Simulation summary

tetragonal Fe-Pd-Zn compound FePd2Zn (I4/mmm) (parallel spin configuration) was studied in HSE06 hybrid DFT, where its DOS near EF (about ±0.4 eV) equals 0.177 states/eV per atom, its near-EF spin polarization equals -18.09 % and its maximum site-projected spin moment equals 3.452 μB. Within rVV10, triclinic C4H12Br6O4Ta2 (P-1) (at 1.5 GPa) is found to have a V/N of 14 Å^3/atom. Measurements on C4H12Br6O4Ta2 (P-1) at ambient pressure find a volume of 14.38 Å³/atom (100 K, diffraction).